## trigonal TaNb₂C₃ in P3̄m1
DFT-PBEsol results
remark: without LO-TO splitting
maximum zone-center phonon frequency (no LO-TO splitting): 663 cm-1

## hcp Ru in P63/mmc, at 9 GPa
PET-OMAD-S (machine-learned potential) results
remark: without LO-TO splitting
maximum zone-center phonon frequency (no LO-TO splitting): 272 cm-1

## orthorhombic YSc₂AlN₄ in Cmmm
DFT-PBEsol results
remark: without LO-TO splitting
maximum zone-center phonon frequency (no LO-TO splitting): 636 cm-1

## tetragonal HfZr₂TiN₄ in I4̄m2
SevenNet-l3i5 (machine-learned potential) results
remark: without LO-TO splitting
maximum zone-center phonon frequency (no LO-TO splitting): 532 cm-1

## beta-Sn in I41/amd, +4.5% biaxial strain in the (001) plane, other dimensions held
DFT-PBE results
remark: without LO-TO splitting
maximum zone-center phonon frequency (no LO-TO splitting): 85 cm-1
experiment: unstrained Sn (beta-Sn, body-centred tetragonal, I41/amd): highest zone-centre phonon = 125.1 cm⁻¹ (300 K, Raman scattering)

## hexagonal LiMg in P6̄m2, using the LiPt cell parameters
PET-OMAD-S (machine-learned potential) results
remark: without LO-TO splitting
maximum zone-center phonon frequency (no LO-TO splitting): 554 cm-1

## half-Heusler YNiSb, +2.4% isotropic strain within the (001) plane
DFT-PBEsol results
remark: without LO-TO splitting
maximum zone-center phonon frequency (no LO-TO splitting): 203 cm-1

## galena (PbS) in Fm-3m, at 1 GPa
PET-OMAD-S (machine-learned potential) results
remark: without LO-TO splitting
maximum zone-center phonon frequency (no LO-TO splitting): 84 cm-1
experiment: PbS (Fm-3m) at ambient pressure: highest zone-centre phonon = 65.04 cm⁻¹ (300 K, zone-centre TO phonon)